{"formula": "ordered Cs0.5Rb1.5AuBi", "sg": "Pm, monoclinic", "xc": "MACE-MPA-0+D3(BJ) (machine-learned potential)", "volume [Å³/atom]": 39}
{"formula": "Sc4Bi2AsTe", "sg": "Cmmm, orthorhombic", "xc": "HISS", "volume [Å³/atom]": 25}
{"formula": "ordered CdSe0.5S0.5", "sg": "P-4m2, tetragonal", "xc": "DFT (r2SCAN)", "volume [Å³/atom]": 27}
{"formula": "Mg2Y3Sn", "sg": "P-3m1, trigonal", "xc": "optB86b-vdW", "volume [Å³/atom]": 26}
{"formula": "monoclinic As2Se3", "case": "-1% uniaxial deformation along [001]", "xc": "r²SCAN+rVV10", "volume [Å³/atom]": 26, "measured": "unstrained As2Se3 (P21/c): volume 25.93 Å³/atom (diffraction)"}
{"formula": "PbPo", "sg": "F-43m, cubic", "xc": "DFT (PBEsol)", "volume [Å³/atom]": 49, "measured": "PbPo (Fm-3m): volume 35.77 Å³/atom (diffraction)"}
{"formula": "Ti6N", "sg": "P-31m", "xc": "PET-OMAD-S (machine-learned potential)", "volume [Å³/atom]": 15}
{"formula": "TiVTa6", "sg": "P4/mmm, tetragonal", "xc": "DFT (r2SCAN)", "volume [Å³/atom]": 17}